Calculated properties

Hg6Si2O7, nanosheet
functional: PBE+D3(BJ)
conduction band minimum below the vacuum level: 3.41 eV

CeTh2O6 (space group Immm)
functional: HSEsol
calculated largest gap near EF: 3.569 eV
calculated energy gap between occupied and unoccupied states: 3.569 eV

MoSnO5 (space group P21/m), nanosheet, 1-layer slab
functional: HSE06@PBE
calculated Eg^dir: 4.741 eV

MnPSe3 (manganese phosphorus triselenide) (space group C2/m), nanosheet, 2-layer stack
functional: rev-vdW-DF2
cleavage energy: 0.30 J/m^2

WHf3C4 (space group P4/mmm)
functional: r²SCAN
N(E) within ~0.4 eV of EF: 0.309 states/eV per atom

hexagonal perovskite rubidium nickel chloride
functional: rev-vdW-DF2+U
maximum local spin moment: 1.703 Bohr magnetons
measured: ordered moment = 1.3 μB (for Ni, at a low temperature, by neutron scattering)

VCoSi (space group Pnma), (010) surface, 7.0 Å film
functional: r²SCAN
N(E) within ~0.2 eV of EF: 1.101 states/eV per atom

Li3BS3 (lithium orthothioborate) (space group Pnma)
functional: PBEsol
a-axis lattice constant: 8.073 angstrom
lattice parameter b: 9.956 angstrom
cell parameter along the c axis: 6.112 angstrom
measured: a = 8.15, b = 10.07, c = 6.159 Å (293 K, diffraction, on the paper's own axes)

AlTi3C (space group R-3m), N dopant on a C site (NC), substitution level 1/7
functional: r2SCAN+D3(BJ)-ATM
remark: doubtful: it includes the strain energy of another functional's geometry
substitutional energy: -1.82 eV

TaV4, (110) film, about 8 Å thick ({321} on the underlying cubic axes)
functional: PBE
a-axis lattice constant: 2.699 angstrom
lattice parameter b: 6.684 angstrom
thickness excluding van der Waals radii: 6.836 angstrom

Ni2PdTiSi4 (space group Pm), Al dopant on a Si site (AlSi) (site 3 of 4), with 25% aluminum
functional: LDA (VWN)
N(E) within ~0.4 eV of EF: 0.607 states/eV per atom

ordered CaTe0.25Se0.75 (space group Pm-3m)
functional: HSE06@PBE
calculated Eg: 2.83 eV

Al3NbTi2 (space group P-3m1)
functional: PBEsol
N(E) within ~0.2 eV of EF: 0.641 states/eV per atom

zinc-blende CdTe (space group F-43m)
functional: PBEsol
a-axis lattice constant: 6.470 angstrom
volumetric mass density: 5.887 g/cc
avg. NN distance rNN: 2.801 angstrom
shortest interatomic distance d_min: 2.801 angstrom
measured: a = 6.482 Å (zincblende, 298 K), density = 5.8569 g/cm³ (sphalerite, 298 K, X-ray density)

In2Sc6CN (space group Fm-3m)
functional: optB88-vdW
remark: doubtful: it includes the strain energy of another functional's geometry
formation enthalpy: -1.01 eV per atom

Ge3N4 (germanium nitride) (space group I-43d)
functional: PET-OMAD-S+D3(BJ) (machine-learned potential)
volume: 11.1 Å^3/atom

rock-salt lithium chloride (space group Fm-3m), (110) slab, 14.3-Å-thick slab
functional: PBE
ionisation energy: 6.76 eV

ordered Ge0.1Si0.9 (space group R3m), Ga dopant on a Ge site (GaGe), substitution level 1/4
functional: AM05
remark: doubtful: it includes the strain energy of another functional's geometry
substitutional energy: 0.53 eV

ordered Cd0.5Zn0.5S0.5Se0.5 (space group R3m), (11-20) slab, 10.0-Å-thick slab
functional: r²SCAN
avg. NN distance rNN: 2.425 angstrom
slab thickness between the outermost nuclei: 9.162 angstrom
shortest interatomic distance d_min: 2.249 angstrom

SnHfS2Se2 (space group Pm)
functional: PET-OMat-S+D3(BJ) (machine-learned potential)
VRH shear modulus G: 18.14 GPa
VRH Young's modulus: 46.51 GPa
Poisson's ratio νH in the Hill approximation: 0.282

AlNb2C MAX phase, (11-20) slab, 7.8-Å-thick slab
functional: MACE-MPA-0 (machine-learned potential)
surface energy σ: 2.32 J/m^2

sphalerite zinc telluride, (110) slab, 10.9-Å-thick slab
functional: PET-MAD-S 1.6+D3(BJ) (machine-learned potential)
surface energy σ: 0.49 J/m^2
measured: surface energy = 0.56 J/m² ((110) face, fracture energy, fracture experiments)

Gd2O2Se (gadolinium oxyselenide) (space group P-3m1)
functional: PBEsol+U
maximum local spin moment: 6.853 Bohr magnetons

CdMg2O3 (space group P-3m1), (10-10) slab, 7.9-Å-thick slab
functional: revPBE
remark: doubtful: it includes the strain energy of another functional's geometry
surface energy σ: 2.19 J/m^2